ordered MnSe0.5Te0.5 [P3m1, trigonal], in the Cd2SeTe lattice
functional: evGW0@r2SCAN
calculated band-gap energy: 1.39 eV
experimental value: MnSe0.5Te0.5 (alloy, P63mc): band gap = 2.7 eV (film, UV-visible optical transmission)

Ni4Zr3Si3Ge [Imm2, orthorhombic], under biaxial strain of -3% in the (001) plane
functional: DFT (r2SCAN)
DOS near EF (about ±0.4 eV): 0.364 states/eV per atom
strain energy: 31.00 meV per atom
average of the two in-plane principal stresses (tension taken as positive): -12.13 GPa